DFT results

| formula | symmetry | case | functional | remark | result | expt. |
|---|---|---|---|---|---|---|
| Mg2CdHgTe4 | Cm | (010) surface, 4.7 Å film | PBE | - | ionization energy 5.59 eV | - |
| Hf2O8TiZr | I-4 | neutral Zr-on-Hf antisite (Zr_Hf) (4-fold site), simulation box of 24 atoms | PBEsol | - | mean outward shift of the defect site's first shell of neighbours 0.015 Å; largest shift of a host atom 0.016 Å | - |
| AlCu2GaS4 | I-4 | neutral Cu vacancy defect (Vac_Cu) (site 2 of 2), vs. pure elements, 32 atoms/cell | MACE-MPA-0 (machine-learned potential) | - | formation energy 0.50 eV | - |
| zirconium sulfocarbide MAX phase | - | P on the S site (P_S), 1 out of 8 | PBEsol | - | density of states within about 0.4 eV of the Fermi level 0.210 states/eV per atom | - |
| SnSi3C4 | R3m | neutral O interstitial, 32-atom cell, from the pure elements | SevenNet-0 (machine-learned potential) | - | formation energy -0.51 eV | - |
| wurtzite gallium(III) nitride | - | neutral interstitial Li (Li_i), biaxially strained by +2% in the (0001) plane, cell of 36 atoms | PBEsol | - | largest shift of a host atom 0.114 Å | - |
| AuCrS2 | R-3m | - | PBE | - | largest spin moment on one atom 2.871 μB | - |
| TaNbN2 | Imm2 | - | WC | doubtful: it includes the strain energy of another functional's geometry | formation energy -1.56 eV/atom | - |
| hexagonal close-packed platinum | - | (11-20)-oriented surface, d_slab = 9.7 Å | PBE | - | surface energy 1.68 J/m2 | Pt (Fm-3m): mean surface energy 2.28 J/m² (polycrystal) |
| Ge2N4Sn | Imma | Si on the N site (Si_N) (next to 3 Ge and 1 Sn), 1 out of 16 | PBEsol | - | substitution energy 1.88 eV | - |
| rock-salt zirconium mononitride | - | (110)-oriented surface, d_slab = 4.8 Å | LDA | - | mean distance to the nearest neighbour 2.198 Å; distance between the film's outermost nuclei 3.056 Å; shortest distance between two atoms 2.182 Å | - |
| zinc-blende boron monophosphide | F-43m | - | PBEsol | - | volume 11.5 Å³/atom | volume 11.68 Å³/atom (diffraction) |